First-principles data

LAK run on zincblende AlP (F4̄3m) finished: atomic volume = 20.8 Å³/atom
PBE run on ScCu2InO4 (P-3m1), N substituting for O (site 2 of 2), 25% N (remark: doubtful) finished: net spin magnetic moment per cell = 0.987 μ_B, largest atomic spin magnetic moment = 0.429 μ_B
PBEsol run on Na₂LiN₃O₆ (Cm), neutral vacancy on the N sublattice (2-fold site), calculated in a cell of 24 atoms finished: net spin magnetic moment per cell = 1 μ_B, largest atomic spin magnetic moment = 0.415 μ_B
r²SCAN run on Ti (Fm-3m) finished: electronic DOS in a window of about ±0.4 eV centered on the Fermi energy = 1.554 states/eV per atom
PBEsol run on Cd₂SeTe (P3m1), (112̄0)-oriented surface, 4.4 Å thick layer finished: CBM depth below vacuum = 3.52 eV
PET-OMat-S (machine-learned potential) run on Bi₂Se₃ (Pnma) finished: atomic volume = 30.3 Å³/atom; vs expt.: volume = 28.11 Å³/atom (diffraction)
rev-vdW-DF2 run on CoCu₅ (P3̄m1) finished: electronic DOS in a window of about ±0.4 eV centered on the Fermi energy = 0.539 states/eV per atom, near-E_F spin polarization = -38.06 %, largest atomic spin magnetic moment = 1.464 μ_B
HSE06@PBE run on CaCl₂, slab model of the (111) surface, approx. thickness 8 Å, Br instead of the outermost Cl finished: calculated band gap E_g = 6.24 eV
HSEsol run on Sn₂Pt₂S₄Te₃Se, 2D sheet (remark: doubtful: the gap is so narrow that the bands may be crossed or inverted) finished: calculated band gap E_g = 0.06 eV
PBE run on CoPtNi (P3m1), (112̄0)-oriented surface, 5.3 Å thick layer finished: work function Φ = 4.77 eV
PBE run on ScBiFe₂O₆ (R3), neutral Bi-on-Sc antisite, 40 atoms per supercell, pure elements as reference finished: formation energy = 5.79 eV
revPBE run on zinc-blende AlAs (F-43m), Ge substituting for As, 1 in 27 (remark: doubtful) finished: net spin magnetic moment per cell = 0.182 μ_B, largest atomic spin magnetic moment = 0.030 μ_B
PBEsol run on MgZnBiSbN₄ (I4̄m2) (remark: doubtful: the cell and its end members may not have kept one structure) finished: alloy formation enthalpy from the I4̄m2 parent compounds Mg₂BiSbN₄ and Zn₂BiSbN₄ = -3.251 meV/atom
r²SCAN run on TaNbAsP (Imm2), (010)-oriented surface, 6.8 Å thick layer finished: work function Φ = 4.80 eV
PBE run on Al3GaF12 (Im-3m) (remark: doubtful: it includes the strain energy of another functional's geometry) finished: alloy formation enthalpy from the Pm3̄m parent compounds AlF₃ and GaF₃ = 7.385 meV/atom
vdW-DF-cx run on hcp Ni (P63/mmc), (10-10) surface, 10.6 Å film (remark: doubtful: it includes the strain energy of another functional's geometry) finished: γ_surf = 2.81 J m⁻²; vs expt.: Ni (Fm-3m): mean surface energy = 2.28 J/m² (crystal-vapor)
PBEsol run on Mg2Zn3Te5 (Cm), Bi substituting for Zn (site 3 of 3), 1 in 9 (remark: doubtful) finished: net spin magnetic moment per cell = 0.111 μ_B, largest atomic spin magnetic moment = 0.025 μ_B
PBE+D3(BJ) run on In₂Ga₂SSe₃ (P3m1), substitutional Pb impurity at the Ga site (next to 1 In and 3 Se), ε_biaxial = +1%, strain plane (0001) in the ordered-cell basis, doping level 1/8 finished: a = 3.889 Å, lattice parameter c = 16.20 Å, average bond length at the dopant site (4 nearest neighbors) = 2.836 Å, lattice volume change on a per-atom basis = 0.856 %
PBEsol run on Ti₂NbCN₂ (P3m1), neutral vacancy on the C sublattice, calculated in a cell of 24 atoms finished: electronic DOS in a window of about ±0.4 eV centered on the Fermi energy = 0.425 states/eV per atom
PBE+D3(BJ) run on SbPO₄ (P2₁/m), substitutional Sn impurity at the P site, 1/4 substitution (remark: doubtful) finished: energy of substitution = 4.98 eV
PBEsol run on TaWMo₁₀ (I4/mmm) finished: heat of formation = -0.05 eV atom⁻¹
LAK run on FeB₂ (Pnma), (100)-oriented surface, 11.9 Å thick layer finished: work function Φ = 5.06 eV
LDA run on Ca2Y2CAs2 (P-6m2), (11-20) surface, 8.3 Å film finished: work function Φ = 3.32 eV
PBEsol run on SnGeSi₄ (Imm2), (100)-oriented surface, 6.0 Å film with H-terminated surfaces finished: CBM depth below vacuum = 3.50 eV